NaPbP2Se6 (Pc) / r2SCAN / volume: 25.9 Å³/atom
LiMnGe2O6 (Cmce) / r2SCAN+U+rVV10 / volume: 11.2 Å³/atom
KLiS·3H2O (R3) / r2SCAN+rVV10 / volume: 12.0 Å³/atom
K2Ag2V2O7 (C2/m) / r2SCAN+U / volume: 16.4 Å³/atom
Cs3KO2 (R-3m) / r2SCAN / volume: 33.2 Å³/atom
KMn2Se3 (C2/m) / r2SCAN+rVV10 / volume: 28.3 Å³/atom
Cs4HfTe4 (P-43m) / PBE / volume: 52.6 Å³/atom
BiSbF6 (Cm) / PBE0 / volume: 16.9 Å³/atom
Ba3Sr2Cl9 (P21/m), non-spin-polarized / r2SCAN+rVV10 / volume: 28.9 Å³/atom
Os2VGa (Fm-3m) / r2SCAN / volume: 13.6 Å³/atom
Rb2(OH)2·H2O (P42cm) / r2SCAN+rVV10 / volume: 16.2 Å³/atom
Mn4Co4BP3 (Pmn21) / r2SCAN / volume: 10.9 Å³/atom
Cu2Ti3O7 (P-1) / HSE06 / volume: 11.2 Å³/atom
YOs4B4 (P42/nmc), non-spin-polarized / PBE / volume: 12.0 Å³/atom
CoMn2F6 (P-1) / r2SCAN+U / volume: 12.6 Å³/atom
Fe3Sb2O10 (C2) / r2SCAN+U / volume: 10.8 Å³/atom
Ca2FeO4 (Cmce) / r2SCAN / volume: 11.8 Å³/atom
lithium aluminum disulfide (LiAlS2) (Pmc21) / HSE06 / volume: 19.7 Å³/atom
NaSbO2(OH)2 (P21/c) / r2SCAN+rVV10 / volume: 9.8 Å³/atom
LiCdPO4 (Pna21) / r2SCAN / volume: 11.6 Å³/atom [observed: volume = 11.54 Å³/atom (diffraction)]
Fe5Pt3 (Cmmm) / r2SCAN / volume: 13.6 Å³/atom
K2FeSiO4 (Pc) / r2SCAN / volume: 14.5 Å³/atom
Li7ONS (I4mm) / r2SCAN+rVV10 / volume: 10.0 Å³/atom
TaVW2B6 (I41md) / r2SCAN / volume: 9.2 Å³/atom
Mn3GeO6 (R3) / r2SCAN+U / volume: 10.4 Å³/atom
caesium bismuth bromide (Cs3Bi2Br9) (Cm) / r2SCAN+rVV10 / volume: 37.6 Å³/atom [observed: Cs3Bi2Br9 (P-3m1): volume = 38.79 Å³/atom (diffraction)]
Ge2H3Br2 (R3) / r2SCAN+D4 / volume: 22.9 Å³/atom
SICl3 (I-43m) / r2SCAN+D4 / volume: 33.0 Å³/atom
Rb4O15 (P1) / r2SCAN / volume: 18.3 Å³/atom
Rb2KFeF5 (P4/nmm) / r2SCAN+U / volume: 18.1 Å³/atom
Hf2OsSi (Fm-3m) / r2SCAN / volume: 17.4 Å³/atom
Ba3SnO4(O2) (Cmmm) / HSE06 / volume: 16.6 Å³/atom